Task: estimate the GGA-PBEsol result for V4GeSn3 [Cm] (remark: without LO-TO splitting).
Answer: top zone-centre optical mode 292 cm-1

Q: What does PBE+D3(BJ) give for GaAlAs2 [P3m1] (-0.8% biaxial strain in the (0001) plane) (remark: without LO-TO splitting)?
A: The top zone-centre optical mode is 364 cm-1.

Task: estimate the GGA-PBE result for YIn2N3 [P-3m1] (remark: without LO-TO splitting).
Answer: top zone-centre optical mode 546 cm-1

Q: What does PET-OMat-S (machine-learned potential) give for PtPd2NiGe4 [Pm] (remark: without LO-TO splitting)?
A: The top zone-centre optical mode is 244 cm-1.

Q: What does MACE-MPA-0 (machine-learned potential) give for α-MoSi2 [I4/mmm] (+1.5% biaxial strain in the (110) plane, other dimensions held) (remark: without LO-TO splitting)?
A: The top zone-centre optical mode is 371 cm-1.
In experiments on unstrained MoSi2 (I4/mmm), the highest zone-centre phonon is 440 cm⁻¹ (Raman scattering).

Q: What does GGA-PBE give for MgHgF4 [Cmmm] (remark: without LO-TO splitting)?
A: The top zone-centre optical mode is 455 cm-1.

Task: estimate the PET-OMAD-S (machine-learned potential) result for ZnIn2Se4 [I-4] (remark: without LO-TO splitting).
Answer: top zone-centre optical mode 213 cm-1

Task: estimate the PET-MAD-S 1.6 (machine-learned potential) result for Pb2ZnSn2Te5 [P4mm] (remark: without LO-TO splitting).
Answer: top zone-centre optical mode 152 cm-1

Q: What does PET-OMat-S (machine-learned potential) give for SnIn2Se4 [I-4m2] (remark: without LO-TO splitting)?
A: The top zone-centre optical mode is 206 cm-1.

Q: What does r²SCAN give for osbornite (TiN) (remark: without LO-TO splitting)?
A: The top zone-centre optical mode is 526 cm-1.

Task: estimate the MACE-MPA-0 (machine-learned potential) result for Ba2TiMnO6 [P4/mmm] (remark: not the ground state; without LO-TO splitting).
Answer: top zone-centre optical mode 517 cm-1

Task: estimate the MACE-MPA-0+D3(BJ) (machine-learned potential) result for a 2D sheet of SnPtSe2S2 (+3% in-plane biaxial strain) (remark: without LO-TO splitting).
Answer: top zone-centre optical mode 302 cm-1

Q: What does PBEsol+D3 give for Ca2ZnO2Cl2 [I4/mmm] (at a pressure of 15 GPa) (remark: without LO-TO splitting)?
A: The top zone-centre optical mode is 756 cm-1.

Q: What does PET-OMat-S (machine-learned potential) give for ordered In0.5Ga1.5SbN3 [P31m] (remark: without LO-TO splitting)?
A: The top zone-centre optical mode is 659 cm-1.

Task: estimate the PET-OMat-S (machine-learned potential) result for PtCoGeSi [Pmn21] (remark: without LO-TO splitting).
Answer: top zone-centre optical mode 370 cm-1

Task: estimate the LDA result for ordered AlSe0.5S0.5 [P-6m2] (remark: without LO-TO splitting).
Answer: top zone-centre optical mode 487 cm-1

Q: What does PET-OMat-S (machine-learned potential) give for ordered In0.4Ga0.4Al0.2N [R3m] (remark: without LO-TO splitting)?
A: The top zone-centre optical mode is 730 cm-1.

Task: estimate the GGA-PBEsol result for BiGaPAs [Pmm2] (remark: without LO-TO splitting).
Answer: top zone-centre optical mode 312 cm-1

Task: estimate the GGA-PBEsol result for a 2D sheet of PtSe2 (-1.5% in-plane biaxial strain) (remark: without LO-TO splitting).
Answer: top zone-centre optical mode 232 cm-1

Q: What does PET-OMAD-S (machine-learned potential) give for PdTe2 [P-3m1] (-1% equibiaxial strain in (0001)) (remark: without LO-TO splitting)?
A: The top zone-centre optical mode is 183 cm-1.

Task: estimate the optB88-vdW result for IrO2 [P42/mnm] (-3% strain applied along the [110] axis) (remark: without LO-TO splitting).
Answer: top zone-centre optical mode 810 cm-1
Experiment gives unstrained IrO2 (rutile, P42/mnm) a highest zone-centre phonon of 752 cm⁻¹ (Raman scattering).

Q: What does rev-vdW-DF2 give for GaSb-I (+1.5% strain applied along the [111] axis) (remark: without LO-TO splitting)?
A: The top zone-centre optical mode is 203 cm-1.
Experimentally, GaSb (F-43m) has a highest zone-centre phonon of 226 cm⁻¹ (by Raman scattering, on a bulk sample).

Q: What does GGA-PBEsol give for CsSbP2 [Fd-3m] (remark: without LO-TO splitting)?
A: The top zone-centre optical mode is 344 cm-1.

Q: What does PBE+D3(BJ) give for SrO [P4/nmm] (remark: without LO-TO splitting)?
A: The top zone-centre optical mode is 373 cm-1.
Experimentally, SrO (Fm-3m) has a highest zone-centre phonon of 224.2 cm⁻¹ (TO mode).